Simulation summary

MgO2 (No. 140) / r²SCAN / calculated least direct gap 4.44 eV [lab value: MgO2 (Pa-3): optical gap 4.41 eV (nanostructure, UV-Vis absorption)]
MoGeSi (No. 153) / HSE06 / calculated least direct gap 0.95 eV
Hg2AsP3 (Pc) / HSE06 / calculated least direct gap 1.64 eV
In6MoO12 (No. 148) / HSE06 / calculated least direct gap 3.82 eV / density 6.98 g/cm³
CuBO2 (No. 122) / HSE06 / calculated least direct gap 3.10 eV
Ge2O3 (No. 167) / HSE06 / calculated least direct gap 3.50 eV / calculated band gap with spin-orbit coupling 3.50 eV / density 3.72 g/cm³ / energy above competing phases 74 meV/atom
AuAlSiTe4 (I-4) / HSE06+D3 / calculated least direct gap 2.03 eV / density 6.41 g/cm³ / energy above competing phases 29 meV/atom
RbRuOF5 (P1) / HSE06 / calculated least direct gap 2.27 eV
CsVW2S6 (No. 189) / HSE06 / calculated least direct gap 1.68 eV / calculated band gap with spin-orbit coupling 1.51 eV
LuSi3O (P-3m1) / HSE06 / calculated least direct gap 1.77 eV
SnSe (Pmn21) / r²SCAN / calculated least direct gap 0.99 eV [lab value: SnSe (orthorhombic (GeS-type, Pnma)): smallest direct gap 1.07 eV (single crystal, 20 K, photoreflectance)]
Be2AuAlO4 (No. 164) / HSE06 / calculated least direct gap 2.43 eV
FeGeSi (Cmce) / HSE06 / calculated least direct gap 1.28 eV
Al2Nb6O11 (P-3m1) / HSE06 / calculated least direct gap 2.05 eV / calculated band gap with spin-orbit coupling 1.71 eV / density 5.94 g/cm³ / energy above competing phases -38 meV/atom
ordered Hf0.5Ti0.5O2 (No. 4) / HSE06 / calculated least direct gap 4.19 eV / calculated band gap with spin-orbit coupling 4.14 eV [lab value: Hf0.5Ti0.5O2 (orthorhombic, Pbcn): optical gap 3.42 eV (film, annealed, indirect allowed transition, XPS Hf:Ti 0.38:0.62, optical absorption)]
Sr2AlTaN4 (No. 82) / HSE06 / calculated least direct gap 3.84 eV / calculated band gap with spin-orbit coupling 3.79 eV / density 5.84 g/cm³ / energy above competing phases 92 meV/atom
HgTc2O8 (No. 147) / HSE06 / calculated least direct gap 3.75 eV
PbSnGe2Te4 (No. 8) / HSE06 / calculated least direct gap 0.84 eV
Ba2NbSbO6 (No. 146) / HSE06 / calculated least direct gap 3.69 eV / calculated band gap with spin-orbit coupling 3.24 eV
Ag2HgGeTe3S (No. 8) / HSE06 / calculated least direct gap 0.75 eV
Ge2TeSe (R3m) / r2SCANh / calculated least direct gap 1.20 eV / density 5.60 g/cm³ / energy above competing phases 82 meV/atom
BaY2(O2)F6 (No. 12) / HSE06 / calculated least direct gap 5.36 eV
FeSbSe (No. 14) / HSE06 / calculated least direct gap 1.45 eV
K2Te3 (Pnma) / HSE06 / calculated least direct gap 1.52 eV / calculated band gap with spin-orbit coupling 1.23 eV